DFT-PBEsol gives Ga₄BP₅ in No. 160 a cell volume per atom of 18.4 Å³/atom.

Measurements on BaMgF4 (Cmc21) find a volume of 14.50 Å³/atom (200 K, diffraction). DFT-PBEsol gives BaMgF₄ in No. 36 a cell volume per atom of 14.5 Å³/atom.

DFT-PBEsol predicts that Ba₃SrAsSbBr₂ in No. 6 has a bulk modulus K of 25 GPa.

DFT-PBEsol predicts that Na₂BiInTe₄ in No. 10 has a ΔEf of -0.52 eV per atom.